DFT results

Formula & Symmetry & Case & Method & Remark & Result & measured \\
\hline
intermetallic MgScTi & P4/nmm & - & DFT-PBEsol & - & C33 87.19 GPa; C44 57.14 GPa; Drude plasma energy ħω_p averaged over directions 3.339 eV; Drude plasma frequency for light polarized in the basal plane 3.820 eV; bare c-axis plasma frequency ω$_{p}$,c 2.067 eV; mean ρ$_{0}$ × λ over crystal directions 14.46 10⁻¹⁶ Ω m² & - \\
GaAl$_{3}$P$_{2}$Sb$_{2}$ & R3m & [11$\bar{2}$0], [1$\bar{1}$00] shear strain component = +3.6% & PET-MAD-S 1.6 (machine-learned potential) & without LO-TO splitting & top zone-centre optical mode 433 1/cm & - \\
Lu3GaC2F4 & Cm & - & DFT-PBEsol & doubtful & hole eff. mass (directional harmonic avg.) 0.818 m0 & - \\
intermetallic TiCoBi & F$\bar{4}$3m & - & PET-OMAD-S (machine-learned potential) & without LO-TO splitting & top zone-centre optical mode 235 1/cm & - \\
ordered Ba$_{0.125}$Sr$_{0.875}$Si$_{2}$ & Pm & - & DFT (r2SCAN) & - & atomic volume 26.4 A^3/atom & - \\
AgInGeTe$_{3}$S & P1 & - & DFT (r2SCAN) & doubtful & electron band mass 0.63 m0 & - \\
GeTe2 & Pbcn & +6.75% shear strain between [100] and [001] & vdW-DF3-opt2 & - & total energy per atom referenced to zero strain 9.185 meV per atom; tangential stress 1.441 GPa & - \\
intermetallic Li$_{3}$Tl & Fm$\bar{3}$m & - & hybrid DFT (HSE06) & - & atomic volume 18.4 A^3/atom & volume = 18.55 Å³/atom (diffraction) \\